Simulation summary

| formula | space group | case | method | atomic volume [A^3/atom] | experimental value |
|---|---|---|---|---|---|
| AlSb (aluminum antimonide) | R-3m, No. 166 | at 2 GPa | TPSS | 22 | AlSb (F-43m) at ambient pressure: volume = 28.86 Å³/atom (diffraction) |
| BaTi2O5 (barium dititanate) | Pnma, No. 62 | -0.8% uniaxial strain along [010] | PET-MAD-S 1.6 (machine-learned potential) | 14 | unstrained BaTi2O5 (C2): volume = 12.70 Å³/atom (293 K, diffraction) |
| SnGe2C3Si2 | P1 | -1.2% biaxial strain in the (001) plane | PET-OMat-S (machine-learned potential) | 14 | - |
| C28H30O2S2 | P-1, No. 2 | at 1 GPa | PET-MAD-S 1.6+D3(BJ) (machine-learned potential) | 9 | C28H30O2S2 (P-1) at ambient pressure: volume = 9.95 Å³/atom (293 K, diffraction) |
| Ir4Hg3Si | I4/mmm, No. 139 | - | DFT (PBEsol) | 16 | - |
| MnP-type nickel germanide | - | -0.5% uniaxial strain along [001] | DFT (PBEsol) | 13 | unstrained NiGe (Pnma): volume = 13.40 Å³/atom (diffraction) |
| Sr4IrAg3 | R-3m, No. 166 | - | r²SCAN+rVV10 | 27 | - |
| Ti3Si | Cmcm | - | r²SCAN+rVV10 | 15 | - |